Simulation summary

1. monoclinic CdZnGeO4 [Cm, #8]: PBEsol0 calculated width of the largest electronic gap close to EF 2.943 eV, calculated energy gap between occupied and unoccupied states 2.943 eV
2. monoclinic MgZrTa2O8 [P2, #3], neutral Mg_Ta defect (site 2 of 2), supercell size: 24 atoms: DD-r2SCANH calculated width of the largest electronic gap close to EF 2.969 eV, calculated energy gap between occupied and unoccupied states 2.390 eV, total magnetic moment per cell 3 μ_B, max. atomic spin moment ms 0.841 μ_B
3. monoclinic GaBP2 [Pm, #6]: HSE06 hybrid DFT calculated width of the largest electronic gap close to EF 1.287 eV, calculated energy gap between occupied and unoccupied states 1.287 eV
4. Sc2Se3 [P-31c]: HSE06 hybrid DFT calculated width of the largest electronic gap close to EF 1.798 eV, calculated energy gap between occupied and unoccupied states 1.798 eV; vs observed: Sc2Se3 (Fddd): band gap = 2.13 eV
5. monoclinic ordered In0.625Al0.375As0.25Sb0.75 [Pm, #6]: HSE06 hybrid DFT calculated width of the largest electronic gap close to EF 0.655 eV, calculated energy gap between occupied and unoccupied states 0.655 eV
6. monoclinic tantalum tetratelluride [C2/c, #15], Ir_Ta defect, site fraction 1/6: B3PW91 calculated width of the largest electronic gap close to EF 0.490 eV, calculated energy gap between occupied and unoccupied states 0.490 eV; vs observed: undoped TaTe4 (P4/mcc): band gap = 0 eV (metallic, no gap)
7. hexagonal lithium niobite [P63/mmc, #194], Re_Nb defect, site fraction 1/8: RS-DDH calculated width of the largest electronic gap close to EF 0.920 eV, calculated energy gap between occupied and unoccupied states 0.825 eV, total magnetic moment per cell 2 μ_B, max. atomic spin moment ms 0.663 μ_B
8. monoclinic Rb4Au2O [C2/m, #12], neutral V_Rb defect (16-fold site), supercell size: 35 atoms: HSE06 hybrid DFT (remark: doubtful) calculated width of the largest electronic gap close to EF 0.564 eV
9. orthorhombic In3GaAl3P7 [Imm2, #44], Pb_In defect (site 1 of 3), site fraction 1/6: GGA-PBEsol calculated width of the largest electronic gap close to EF 0.574 eV, calculated energy gap between occupied and unoccupied states 0.000 eV
10. La2Se3 [P21/m], neutral La interstitial, 30-atom cell: DFT-LDA calculated width of the largest electronic gap close to EF 0.483 eV, calculated energy gap between occupied and unoccupied states 0.000 eV; vs observed: undoped La2Se3 (I-43d): band gap = 2.3 eV
11. fergusonite lanthanum niobate [C2/c, #15], Ba_La defect, site fraction 1/4: r2SCAN meta-GGA calculated width of the largest electronic gap close to EF 4.164 eV, calculated energy gap between occupied and unoccupied states 0.000 eV; vs observed: LaNbO4 (C2/c): optical gap = 4.35 eV (from a fit that allows for excitons, at an unstated temperature, by diffuse reflectance, on a powder)
12. monoclinic silicon disulfide [P21/c, #14], Se_Si defect, site fraction 1/12: HSE06+D3(BJ) calculated width of the largest electronic gap close to EF 2.682 eV, calculated energy gap between occupied and unoccupied states 2.682 eV
13. InRhF6 [C2/m], neutral In-on-Rh antisite, 32-atom cell: DD-RSH-CAM calculated width of the largest electronic gap close to EF 8.037 eV, calculated energy gap between occupied and unoccupied states 8.037 eV
14. trigonal Ba3Mg2Cu2Sb4 [P-3m1, #164], Sn_Sb defect (4-fold site), site fraction 1/16: HSE06 hybrid DFT calculated width of the largest electronic gap close to EF 0.550 eV, calculated energy gap between occupied and unoccupied states 0.000 eV
15. rhombohedral ordered W0.5Mo0.5S1.5Te0.5 [R3m, #160]: HSE06+D3(BJ) calculated width of the largest electronic gap close to EF 0.869 eV, calculated energy gap between occupied and unoccupied states 0.869 eV
16. hexagonal YH2Cl [P6/mmm, #191], Se_Cl defect, with 25% selenium: r2SCAN meta-GGA (remark: doubtful) calculated width of the largest electronic gap close to EF 0.989 eV
17. monoclinic ordered Hf0.5Zr0.5S0.75Se1.25 [Pm, #6], Ti_Zr defect (next to 1 S and 5 Se), site fraction 1/4: HSE06+D3(BJ) calculated width of the largest electronic gap close to EF 0.912 eV, calculated energy gap between occupied and unoccupied states 0.912 eV
18. tetragonal BeZn3Se4 [I-42m, #121]: SCAN calculated width of the largest electronic gap close to EF 2.372 eV, calculated energy gap between occupied and unoccupied states 2.372 eV
19. orthorhombic TiBrI2 [Amm2, #38]: r2SCAN+rVV10 calculated width of the largest electronic gap close to EF 0.437 eV, calculated energy gap between occupied and unoccupied states 0.437 eV
20. Ga3Al2P2As3 [Cm], N substituting for P (site 1 of 2), 1 in 6: HSE06 hybrid DFT calculated width of the largest electronic gap close to EF 1.694 eV, calculated energy gap between occupied and unoccupied states 1.694 eV
21. α-strontium metasilicate: revTPSS calculated width of the largest electronic gap close to EF 4.965 eV, calculated energy gap between occupied and unoccupied states 4.965 eV
22. GaGeO3 [P-31m], Al substituting for Ga, 1 in 6: WC calculated width of the largest electronic gap close to EF 2.523 eV, calculated energy gap between occupied and unoccupied states 2.523 eV
23. monoclinic ordered Cd0.5Zn0.5Se0.5Te0.5 [Cc, #9], Cu_Zn defect, site fraction 1/8: GGA-PBEsol calculated width of the largest electronic gap close to EF 0.630 eV, calculated energy gap between occupied and unoccupied states 0.000 eV
24. trigonal MgMoF6 [P-31c, #163], In_Mo defect, site fraction 1/6: optPBE-vdW calculated width of the largest electronic gap close to EF 0.497 eV, calculated energy gap between occupied and unoccupied states 0.000 eV
25. tetragonal K5AuI4 [I4/mmm, #139], neutral V_K defect (next to 4 Au and 2 I), supercell size: 30 atoms: HSE06 hybrid DFT (remark: doubtful) calculated width of the largest electronic gap close to EF 2.913 eV, total magnetic moment per cell 0.000 μ_B, max. atomic spin moment ms 0.000 μ_B
26. YAlGeO5 [Pbam], N substituting for O (next to 2 Ge), 1 in 20: HSE06 hybrid DFT calculated width of the largest electronic gap close to EF 3.527 eV, calculated energy gap between occupied and unoccupied states 2.024 eV, total magnetic moment per cell 1 μ_B, max. atomic spin moment ms 0.564 μ_B
27. trigonal InAl5As4Sb2 [P3m1, #156], Hg_Al defect (site 4 of 5), site fraction 1/20: HSE06 hybrid DFT (remark: doubtful) calculated width of the largest electronic gap close to EF 0.612 eV, total magnetic moment per cell 0.000 μ_B, max. atomic spin moment ms 0.000 μ_B
28. triclinic Cd3Zn4Te7 [P1, #1]: GGA-PBEsol calculated width of the largest electronic gap close to EF 0.891 eV, calculated energy gap between occupied and unoccupied states 0.891 eV
29. orthorhombic KCuHfS3 [Cmcm, #63], Nb_Hf defect, site fraction 1/6: RS-DDH calculated width of the largest electronic gap close to EF 1.345 eV, calculated energy gap between occupied and unoccupied states 1.345 eV, total magnetic moment per cell 1 μ_B, max. atomic spin moment ms 0.681 μ_B; vs observed: undoped KCuHfS3 (Cmcm): band gap = 1.7 eV (powder, diffuse reflectance)
30. Cd6Zn2SSe7 [P3m1]: DFT-LDA calculated width of the largest electronic gap close to EF 0.390 eV, calculated energy gap between occupied and unoccupied states 0.390 eV
31. beta-indium monoselenide, neutral Li_i defect, supercell size: 32 atoms: DFT-LDA calculated width of the largest electronic gap close to EF 0.218 eV, calculated energy gap between occupied and unoccupied states 0.000 eV; vs observed: undoped InSe (P63/mmc): band gap = 1.28 eV
32. rhombohedral Ga2PbBr6 [R3, #146], Sn_Ga defect (site 1 of 2), site fraction 1/8: DD-r2SCANH (remark: doubtful) calculated width of the largest electronic gap close to EF 2.347 eV